First-principles data

When oxygen on the nitrogen site (next to 3 Hf and 3 Sc) in rhombohedral TaHf3Sc4N8 [R-3m] (1 in 16) is calculated with r²SCAN, the a is 6.335 Å, the length of lattice vector c is 15.58 Å, the average nearest-neighbor distance at the 6-coordinate dopant site is 2.282 Å and the volume change per atom is -0.116 %.

When hexagonal SnCu3 [P63/mmc] is calculated with r²SCAN+SOC, the theoretical band-gap energy is 0.00 eV. In experiments on SnCu3 (Cmcm), the band gap is 0 eV (metallic, no gap).

We ran HSE06 on a sheet of Ge2O3 [R-3] (2 layers) and found that its theoretical band-gap energy is 4.29 eV.

When tetragonal SnLaMg [P4/nmm] is calculated with r²SCAN+SOC, the enthalpy of formation is -0.67 eV per atom.

We ran HISS on monoclinic Ru5Nb2Ti3 (1 1 0) [P2/m] (8.4 Å film) (remark: doubtful: it includes the strain energy of another functional's geometry) and found that its surface energy is 3.03 J m-2.

We ran HSE06 on a neutral Sb vacancy (site 2 of 2) in In5AsSb4 [Cm] (30-atom cell, from the pure elements) (remark: doubtful: it includes the strain energy of another functional's geometry) and found that its formation energy E_f is 2.84 eV.

We ran GGA-PBEsol on rhodium on the gold site in A15 AuTi3 (1 in 8) and found that its density of states N(E) averaged over approximately E_F ± 0.4 eV is 1.119 states/eV per atom.

When Ta substituting for Nb in ZrNbMn2 [Fm-3m] (1 in 8) is calculated with GGA-PBEsol, the substitutional energy is -0.21 eV.

When a neutral tellurium monovacancy (site 6 of 8) in rhombohedral Zn5Cd2BeTe8 [R3m] (48-atom cell, from the pure elements) is calculated with MS1 (remark: doubtful: it includes the strain energy of another functional's geometry), the formation energy E_f is 3.32 eV.

We ran GGA-PBEsol on a neutral strontium monovacancy in cubic Sc2SrO4 [Fd-3m] (56-atom cell, from the pure elements) and found that its formation energy E_f is 9.02 eV.

We ran HSE06 on orthorhombic ordered Mg1.5Zn1.5PdAu2 [Imm2] and found that its theoretical band-gap energy is 0.00 eV.

We ran r²SCAN+SOC on Pt3Cu4 [C2/m] and found that its density of states N(E) averaged over approximately E_F ± 0.2 eV is 0.556 states/eV per atom.

We ran N12 on tetragonal In3Y4Mg (1 0 0) [I4/mmm] (13.1 Å film) and found that its E_vac − E_F is 3.43 eV.

When orthorhombic BiSc4Te3 [Cmmm] is calculated with AM05 (remark: doubtful: it includes the strain energy of another functional's geometry), the enthalpy of formation is -1.01 eV per atom.

We ran r²SCAN on a substitutional arsenic impurity (site 7 of 7) in orthorhombic Si [P2221] (1 in 36) and found that its substitutional energy is 0.61 eV.

We ran HSE06 on a (001) film of AgBS2 (about 9 Å thick (on the ordered crystal's own axes), with Te for the outermost S) and found that its E_vac − E_CBM is 3.82 eV.

We ran LDA on lanthanum on the molybdenum site in hexagonal MoMgN2 [P63/mmc] (1 in 8) (remark: doubtful: it includes the strain energy of another functional's geometry) and found that its substitutional energy is 6.04 eV.

When tetragonal ordered Mg0.5Cd0.5S0.5Se0.5 (1 1 0) [P4/mmm] (13.6 Å film) is calculated with HISS, the theoretical minimum vertical band gap is 2.051 eV.

When a neutral Hf-on-Ta antisite in HfZr2TaN4 [P-6m2] (32-atom cell, from the pure elements) is calculated with r²SCAN+SOC (remark: doubtful: it includes the strain energy of another functional's geometry), the formation energy E_f is -1.40 eV.

When tetragonal NiPt5Fe4 [P4/mmm] is calculated with r²SCAN, the density of states N(E) averaged over approximately E_F ± 0.4 eV is 0.741 states/eV per atom, the spin polarisation of the electronic states near the Fermi level is -58.88 % and the largest single-site spin moment (m_max) is 3.256 μ_B.

When a neutral selenium monovacancy (site 2 of 3) in trigonal Al2Se3 [P3m1] (45-atom cell) is calculated with r²SCAN+D3(BJ), the average outward relaxation of the first-neighbor shell around the defect is -0.241 Å and the maximum change in position of a host atom is 0.270 Å.

When rhombohedral In7As3Sb4 [R3m] is calculated with PET-OMat-S (machine-learned potential), the enthalpy of formation is -0.14 eV per atom.

When a neutral C vacancy (site 1 of 4) in Hf6TiC7 [R-3m] (42-atom cell) is calculated with r²SCAN-L, the density of states N(E) averaged over approximately E_F ± 0.4 eV is 0.164 states/eV per atom.

When tetragonal Al5Ni2RuTi2 (1 1 0) [P4/mmm] (4.1 Å film) is calculated with r²SCAN, the surface energy is 1.88 J m-2.

We ran HSEsol on cubic Ni3Rh (1 1 1) [Pm-3m] (6.2 Å film) (remark: doubtful) and found that its E_vac − E_F is 4.40 eV.

We ran HSE06 on Ca3ZnN [Pm-3m] and found that its atomic volume is 23.4 Å³ per atom.

We ran PET-MAD-S 1.6 (machine-learned potential) on trigonal Y3AsS2 [P-3m1] and found that its enthalpy of formation is -2.16 eV per atom.

We ran HSE06 on indium on the aluminum site in orthorhombic Al2CaSe4 [Cccm] (1 in 12) and found that its substitutional energy is 1.17 eV.

When tantalum on the niobium site in palmierite-type Nb2Ba3O8 (1 in 4) is calculated with PET-OMat-S+D3(BJ) (machine-learned potential), the substitutional energy is -0.89 eV.

When the (100) surface of NpPd2Ge2 [I4/mmm] (8.2 Å film) is calculated with mBEEF, the E_vac − E_F is 4.09 eV.

When tetragonal SnGe2 [I-4m2] is calculated with r²SCAN, the enthalpy of formation is 0.05 eV per atom.

We ran HSE06 on a sheet of Hf2TaSSe5 (remark: doubtful) and found that its E_vac − E_F is 4.89 eV.